Simulation summary

formula; symmetry; case; functional; remark; result; experiment
ordered PtTa₀.₇₅Nb₀.₂₅; I4/mmm; -; HSE06; without LO-TO splitting; top zone-centre optical mode 239 cm^-1; -
ZrTiAg; I4mm; -; HSE06; -; "near-Fermi-level density of states (DOS, window half-width ≈ 0.2 eV) 0.367 states/eV per atom; average Fermi velocity 5.024 10⁵ m/s; modulus of rigidity (Hill average) 51.71 GPa; Young's modulus E in the Hill approximation 134.4 GPa; C11 186.8 GPa; C12 57.00 GPa"; -
D019 Fe₃Ga; -; -; PET-OMat-S (machine-learned potential); without LO-TO splitting; top zone-centre optical mode 282 cm^-1; -
Mg₅CdO₆; P6̄m2; -; r2SCAN; -; median ħω of optical transitions 10.12 eV; -
ScHf₂B₆; P6/mmm; -; HSE12s; -; calculated E_gap 0.00 eV; -
Sn₆CSi₃; R3m; -; r2SCAN; doubtful: this method may have relaxed the cell to another structure than the given one; "near-Fermi-level density of states (DOS, window half-width ≈ 0.2 eV) 0.243 states/eV per atom; C11 73.27 GPa; C33 32.22 GPa; C44 -8.87 GPa"; -
tin dioxide; I4/m; -; HSE06; -; formation energy per atom -1.60 eV atom⁻¹; SnO2 (tetragonal, P42/mnm): formation enthalpy = -580.7 kJ/mol (298 K)
ordered W₂Al₀.₅Ga₀.₅; Cmmm; -; SG4; -; W₂Al–W₂Ga mixing energy (I4/mmm endmembers as reference) 2.278 meV atom⁻¹; -
YNiAuZn; R3m; (0001) in-plane biaxial strain of +2.25%, no out-of-plane cell relaxation; HSE06; -; "near-Fermi-level density of states (DOS, window half-width ≈ 0.2 eV) 0.470 states/eV per atom; average Fermi velocity 6.578 10⁵ m/s; elastic strain energy 12.69 meV atom⁻¹; average in-plane normal stress (+ tensile, − compressive) 4.591 GPa"; -
ScV₂N₃; Immm; -; PET-MAD-S 1.6 (machine-learned potential); -; formation energy per atom -1.50 eV atom⁻¹; -
niobium-tin; Pm3̄n; at the lattice parameters of Mo₃Sn; WC; -; near-Fermi-level density of states (DOS, window half-width ≈ 0.2 eV) 1.328 states/eV per atom; -
baddeleyite-type titanium dioxide; P2₁/c; (001)-plane biaxial strain: +3%; B3PW91; -; calculated lowest direct bandgap 4.155 eV; unstrained TiO2 (anatase, I41/amd): smallest direct gap = 3.98 eV (experiment quoted from earlier work)
MgAg₂SnSe₄; P4̄2m; -; PBEsol; without LO-TO splitting; top zone-centre optical mode 281 cm^-1; -
Hf₃PtSe₈; P3̄m1; (0001)-plane biaxial strain: -0.8%; HSEsol+SOC; -; calculated lowest direct bandgap 1.625 eV; -
BeNbOsGa; F-43m; -; MN15-L; -; m_e* 0.49 m0; -
LaCu2Si3; P6/mmm; -; PBEsol; -; "density 6.152 g/cm3; average distance from each atom to its closest neighbor 2.578 Å; lattice constant a 5.272 Å; lattice parameter c 3.927 Å; average of the 8 shortest interatomic distances from the Si site 2.560 Å"; -
Mg₂AuGaSe₄; I4̄2m; -; r2SCAN; doubtful; hole effective mass (harmonic mean over directions) 0.566 m0; -
Pt₂CuAl; P4/mmm; -; PET-MAD-S 1.6 (machine-learned potential); -; atomic volume 13.9 Å³/atom; -
In₂Ga₂NAs₃; Cm; -; vdW-DF-C09; -; formation energy per atom -0.19 eV atom⁻¹; -
TlGeSbBr₆; P312; -; PBEsol; -; B_0 16 GPa; -
gold monosulfide; C2/m; (100)-plane biaxial strain: -1.5%; LDA; doubtful: it relaxed to a cell whose proportions differ from the given one's by over 8%; "elastic strain energy 1.946 meV atom⁻¹; average in-plane normal stress (+ tensile, − compressive) -1.149 GPa"; -
W₂Mo; Cmcm; -; PBEsol; -; lowest q = 0 optical phonon frequency ν_opt (minus sign if imaginary) 120.7 cm^-1; -
Li₅PS; P4/mmm; -; RPA@r2SCAN; -; formation energy per atom -1.09 eV atom⁻¹; -
Pt2Cl5F3; Cm; -; MACE-MPA-0 (machine-learned potential); -; lowest q = 0 optical phonon frequency ν_opt (minus sign if imaginary) 47.82 cm^-1; -